PBEsol run on ordered Hf0.5Zr0.5O2 in Pc finished: energy of formation = -3.59 eV/atom
PBEsol run on Ru2B3 in P63/mmc finished: energy of formation = -0.37 eV/atom
PET-OMat-S (machine-learned potential) run on Cu3Pt2Co3 in P4mm finished: energy of formation = -0.06 eV/atom
r2SCAN run on Zn3SeTe2 in Imm2 (remark: doubtful: it includes the strain energy of another functional's geometry) finished: energy of formation = -0.64 eV/atom
revTPSS run on BaHfGeCl in R3m (remark: doubtful: it includes the strain energy of another functional's geometry) finished: energy of formation = -0.80 eV/atom
PBE+D3(BJ) run on Ga2SbBi in P4mm finished: energy of formation = 0.02 eV/atom
SevenNet-l3i5 (machine-learned potential) run on AlSc6N7 in C2/m finished: energy of formation = -1.80 eV/atom
PBE run on In2SeS, sheet finished: energy of formation = -0.53 eV/atom
PBE run on TbNi5Hg in R-3m finished: energy of formation = -0.24 eV/atom
PET-OMAD-S (machine-learned potential) run on BiCuK2I6 in Fm-3m finished: energy of formation = -0.86 eV/atom
PBE+D3(BJ) run on GaSe in P-6m2 finished: energy of formation = -0.56 eV/atom; vs experiment: formation enthalpy -159 kJ/mol (298 K)
r2SCAN run on Bi2VBa in I4/mmm (remark: doubtful: it includes the strain energy of another functional's geometry) finished: energy of formation = -0.44 eV/atom
LDA run on In3B5N8 in P3m1 (remark: doubtful: it includes the strain energy of another functional's geometry) finished: energy of formation = -0.08 eV/atom
PET-OMat-S (machine-learned potential) run on TaCu in R-3m finished: energy of formation = 0.26 eV/atom
optB88-vdW run on In3Ge2 in R-3m finished: energy of formation = 0.17 eV/atom
r²SCAN+D3(BJ) run on BiSnCu3Ag3 in Pmm2 (remark: doubtful: it includes the strain energy of another functional's geometry) finished: energy of formation = 0.16 eV/atom